First-principles data

Calculations on As$_6$LaY$_5$ (C2/m) with N12 yield a density of states within about 0.4 eV of the Fermi level of 0.135 states/eV per atom.
Calculations on a Ti substitutional on vanadium (site 4 of 4) in RhV$_{15}$ (Pm-3m) (1/30 substitution) with DFT (r2SCAN) yield a density of states within about 0.4 eV of the Fermi level of 1.390 states/eV per atom.
With hybrid DFT (HSE06), we obtain for a Ga substitutional on Cu in AuCu I (1/16 substitution) (remark: doubtful: it relaxed to a cell whose proportions differ from the given one's by over 8%) a density of states within about 0.4 eV of the Fermi level of 0.242 states/eV per atom.
With DFT (PBEsol), we obtain for a Ga substitutional on Sn in Ca$_3$Pd$_4$Sn$_2$ (C2/m) (1/8 substitution) a density of states within about 0.4 eV of the Fermi level of 0.455 states/eV per atom.
Calculations on AsGe$_{14}$Sn$_6$ (P1) (large pair separation) with vdW-DF-cx yield a density of states within about 0.4 eV of the Fermi level of 0.224 states/eV per atom.
Calculations on dicobalt germanide (Co$_2$Ge) (Pnma) with HISS yield a density of states within about 0.4 eV of the Fermi level of 0.288 states/eV per atom, a spin polarisation near the Fermi level of -22.81 % and a largest spin moment on one atom of 1.700 μB.
Calculations on a Hg substitutional on Ga (10-fold site) in Ga$_4$PdSc (P2$_1$/m) (1/16 substitution) with OFR2 yield a density of states within about 0.4 eV of the Fermi level of 0.314 states/eV per atom.
Calculations on Mo$_3$Se$_6$TaTe$_2$ (P-6m2) with optB88-vdW yield a density of states within about 0.4 eV of the Fermi level of 0.272 states/eV per atom.
Calculations on B19 AuTi martensite with optPBE-vdW yield a density of states within about 0.4 eV of the Fermi level of 0.990 states/eV per atom, a spin polarisation near the Fermi level of 14.59 % and a largest spin moment on one atom of 0.719 μB. Experimentally, it has an ordered moment of 0.15 μB (orthorhombic Pmma, for Ti, neutron diffraction).
With optB88-vdW, we obtain for Hf4NiSi (P4/mcc) a density of states within about 0.4 eV of the Fermi level of 0.965 states/eV per atom.
With hybrid DFT (HSE06), we obtain for a neutral vacancy on the Cu sublattice in Al$_3$CuY$_3$ (P-1) (28-atom simulation cell) a density of states within about 0.4 eV of the Fermi level of 0.620 states/eV per atom.
With DFT (r2SCAN), we obtain for a Br substitutional on Se (next to 2 Ta and 1 Zr) in Se$_6$TaZr$_2$ (P-1) (1/24 substitution) a density of states within about 0.4 eV of the Fermi level of 0.303 states/eV per atom.
Calculations on a neutral C vacancy (site 1 of 2) in Hf4C3Sb (P63/mmc) (48-atom cell) with DFT (r2SCAN) yield a density of states within about 0.4 eV of the Fermi level of 0.337 states/eV per atom.
Calculations on Nb$_2$S$_8$TaW (Imm2) with r2SCAN+D3(BJ)-ATM yield a density of states within about 0.4 eV of the Fermi level of 0.527 states/eV per atom.
With hybrid DFT (HSE06), we obtain for a Sb substitutional on P (site 3 of 3) in GeLa$_2$Ni$_4$P$_3$ (Cmm2) (1/9 substitution) a density of states within about 0.4 eV of the Fermi level of 0.292 states/eV per atom.
With DFT (LDA), we obtain for A15 Nb3Ge (Pm-3n) a density of states within about 0.4 eV of the Fermi level of 1.124 states/eV per atom.